First-principles data

1. fluorite-type CoSi2: PBE (remark: without LO-TO splitting) highest zone-center phonon 332 cm⁻¹
2. Hg2PBr, sheet: RPBE (remark: without LO-TO splitting) highest zone-center phonon 274 cm⁻¹
3. Cd3F2Br4 (I4/mmm): LDA (remark: doubtful; without LO-TO splitting) highest zone-center phonon 517 cm⁻¹
4. Cs2HF (R-3m), +2.4% uniaxial strain along [0001], other dimensions held: PET-OMAD-S+D3(BJ) (machine-learned potential) (remark: without LO-TO splitting) highest zone-center phonon 618 cm⁻¹
5. CuAu-ordered InGaSb2, +2% biaxial strain in the (001) plane, other dimensions held: LDA (remark: without LO-TO splitting) highest zone-center phonon 193 cm⁻¹
6. Fe4Co3Ni (Im-3m): EAM (force field) (remark: without LO-TO splitting) highest zone-center phonon 319 cm⁻¹
7. Sn2SSe (R-3m), -3% biaxial strain in the (10-10) plane: PBE (remark: without LO-TO splitting) highest zone-center phonon 184 cm⁻¹
8. GeSi3 (P3m1): SevenNet-l3i5 (machine-learned potential) (remark: without LO-TO splitting) highest zone-center phonon 421 cm⁻¹; vs observed: Si0.75Ge0.25 (diamond-type random alloy, Fd-3m): highest zone-centre phonon 502 cm⁻¹ (film, 300 K, Raman scattering)
9. WSO6 (P4/mmm): MACE-MPA-0 (machine-learned potential) (remark: without LO-TO splitting) highest zone-center phonon 800 cm⁻¹
10. δ-TiN, +1% uniaxial strain along [001]: PBE (remark: without LO-TO splitting) highest zone-center phonon 511 cm⁻¹
11. B1 TiC: PBE (remark: without LO-TO splitting) highest zone-center phonon 512 cm⁻¹
12. In2AlP2Sb (I-4m2), +0.75% biaxial strain in the (001) plane: PBE (remark: without LO-TO splitting) highest zone-center phonon 358 cm⁻¹
13. AlP, sheet: GFN1-xTB (tight binding) (remark: without LO-TO splitting) highest zone-center phonon 453 cm⁻¹
14. Mg4Zn3O7 (R-3m), R-3m order with 43% unlike pairs: rigid-ion Morse (force field) (remark: without LO-TO splitting) highest zone-center phonon 722 cm⁻¹
15. sulvanite Cu3NbS4 (P-43m), +1% uniaxial strain along [001]: LDA (remark: without LO-TO splitting) highest zone-center phonon 442 cm⁻¹; vs observed: unstrained Cu3NbS4 (P-43m): highest zone-centre phonon 440 cm⁻¹ (infrared reflectivity)
16. HgCuBr2 (P-4m2): PBE+D4 (remark: without LO-TO splitting) highest zone-center phonon 154 cm⁻¹
17. ZnGe2SnO5 (P3m1): r²SCAN+rVV10 (remark: without LO-TO splitting) highest zone-center phonon 620 cm⁻¹
18. GaAl2 (P-3m1), +2.4% biaxial strain in the (0001) plane, other dimensions held: PBEsol (remark: without LO-TO splitting) highest zone-center phonon 258 cm⁻¹
19. Sb2S3, sheet, -0.5% biaxial strain in its plane: PET-OMat-S (machine-learned potential) (remark: without LO-TO splitting) highest zone-center phonon 284 cm⁻¹
20. InGa5As2N8 (P-42m): GFN1-xTB (tight binding) (remark: without LO-TO splitting) highest zone-center phonon 504 cm⁻¹
21. Sr2MgMoO6 (I4/m), +1.2% uniaxial strain along [100]: PET-OMat-S (machine-learned potential) (remark: without LO-TO splitting) highest zone-center phonon 772 cm⁻¹
22. ScAgO2 (P63/mmc): PBE (remark: without LO-TO splitting) highest zone-center phonon 641 cm⁻¹
23. RuFeTe2Se2 (P2/m): revPBE (remark: doubtful; without LO-TO splitting) highest zone-center phonon 283 cm⁻¹
24. Ca4CSI2 (C2/m): MACE-MPA-0 (machine-learned potential) (remark: without LO-TO splitting) highest zone-center phonon 342 cm⁻¹